First-principles data

Crystal	Space group	Case	Theory	Remark	Result	observed
WAl₃	Pm3̄m, cubic	-	HISS+SOC	-	volume 14.9 A^3/atom	-
Zn₅S₂Se₃	Imm2, orthorhombic	-	r²SCAN	without LO-TO splitting	ω_max(Γ) 327 cm^-1	-
Hf5Se	C2/m	-	r²SCAN	-	crystal density 12.82 g cm⁻³; mean nearest-neighbour distance 2.944 Å; lattice parameter along the a axis 12.23 Å; b-axis length 3.291 Å; unit-cell edge length c 6.458 Å; lattice angle β of the conventional cell 104.4 degrees	-
Cs₃NaMoWO₈	P3m1, trigonal	-	r²SCAN	-	static ε_r 8.5	-
SrCaNCl	R3m, rhombohedral	-	PBEsol	-	E_form -1.59 eV atom⁻¹	-
NaPbIrH6	F-43m	-	PBEsol	-	computed direct band gap 1.807 eV	-
CdGa₂O₄ (cadmium gallate)	P4̄2m, tetragonal	-	r2SCAN0	-	computed direct band gap 4.159 eV	CdGa2O4 (Fd-3m): band gap = 3.5 eV (powder, diffuse reflectance)
Zn₂SSe	P3m1, trigonal	+0.75% uniaxial strain along [0001]	MACE-MPA-0 (machine-learned potential)	-	ΔE vs. the undeformed cell 0.417 meV per atom; stress along the uniaxial loading direction (positive for tension) 0.806 GPa	-